DFT results

Task: estimate the SevenNet-l3i5 (machine-learned potential) result for t-ZrO2 (+1.2% biaxial strain parallel to (001)) (remark: without LO-TO splitting).
Answer: top optical phonon 614 cm-1
As measured, unstrained ZrO2 (tetragonal, P42/nmc) has a highest zone-centre phonon of 648 cm⁻¹ (powder, Raman spectroscopy).

Task: estimate the PBE result for NaLiTa2O6 in R3.
Answer: mean electron mass 0.91 m_e